Computed values

Mg2Cu3Bi (space group R-3m) was studied in hybrid DFT (HSE06) (remark: without LO-TO splitting), where its highest-frequency Γ mode without LO–TO splitting equals 256 1/cm.
orthorhombic MgZnS2 (space group Pna2_1) (-0.5% equibiaxial strain in (001)) was studied in DFT (PBEsol) (remark: without LO-TO splitting), where its highest-frequency Γ mode without LO–TO splitting equals 361 1/cm.
orthorhombic Pb3MgSeTe3 (space group Amm2) was studied in DFT (PBEsol) (remark: without LO-TO splitting), where its highest-frequency Γ mode without LO–TO splitting equals 192 1/cm.
Within PET-OMAD-S (machine-learned potential), rhombohedral SnZrCl6 (space group R-3) (at the lattice parameters of SnZrBr6) (remark: without LO-TO splitting) is found to have a highest-frequency Γ mode without LO–TO splitting of 314 1/cm.
Within PET-OMAD-S (machine-learned potential), trigonal BaMgAg2V2O8 (space group P-3) ([1-100] axis strained uniaxially by +1.5%) (remark: without LO-TO splitting) is found to have a highest-frequency Γ mode without LO–TO splitting of 857 1/cm.
Within MACE-MPA-0 (machine-learned potential), tetragonal WPtNi (space group I4mm) (remark: without LO-TO splitting) is found to have a highest-frequency Γ mode without LO–TO splitting of 214 1/cm.
Within DFT (PBEsol), RbY2InS4 (space group P-6m2) (remark: without LO-TO splitting) is found to have a highest-frequency Γ mode without LO–TO splitting of 305 1/cm.
Within DFT (r2SCAN), orthorhombic WMoIrNi (space group Pmmm) (remark: without LO-TO splitting) is found to have a highest-frequency Γ mode without LO–TO splitting of 222 1/cm.
Within MEAM (force field), B20 PdAl (remark: without LO-TO splitting) is found to have a highest-frequency Γ mode without LO–TO splitting of 312 1/cm.
Within PET-OMAD-S (machine-learned potential), tetragonal Hf2Ge (space group I4/mcm) (strained +4.5% in shear between [001] and [110]) (remark: without LO-TO splitting) is found to have a highest-frequency Γ mode without LO–TO splitting of 233 1/cm.
trigonal La3YS6 (space group P3m1) (-1% equibiaxial strain in (11-20)) was studied in DFT (PBEsol) (remark: without LO-TO splitting), where its highest-frequency Γ mode without LO–TO splitting equals 297 1/cm.
Within LC-ωPBE, BiNbO4 (space group C2/c) (-2% biaxial strain in the (001) plane) (remark: without LO-TO splitting) is found to have a highest-frequency Γ mode without LO–TO splitting of 799 1/cm. When unstrained BiNbO4 (Pnna) is measured, the highest zone-centre phonon is 894 cm⁻¹ (powder, Raman scattering at room temperature).
Within DFT (PBEsol), monoclinic In3PS3 (space group Cm) (at the lattice parameters of In3AsS3) (remark: without LO-TO splitting) is found to have a highest-frequency Γ mode without LO–TO splitting of 339 1/cm.
Pd3Si (space group Pm-3m) (on the lattice of Ni3Si) was studied in HISS (remark: without LO-TO splitting), where its highest-frequency Γ mode without LO–TO splitting equals 460 1/cm.
Within PET-OMat-S (machine-learned potential), rhombohedral In2Al3P2Sb3 (space group R3m) (remark: without LO-TO splitting) is found to have a highest-frequency Γ mode without LO–TO splitting of 409 1/cm.
tetragonal Ga6P2As3Sb (space group P-4m2) (at the lattice parameters of In6P2As3Sb) was studied in DFT (r2SCAN) (remark: without LO-TO splitting), where its highest-frequency Γ mode without LO–TO splitting equals 282 1/cm.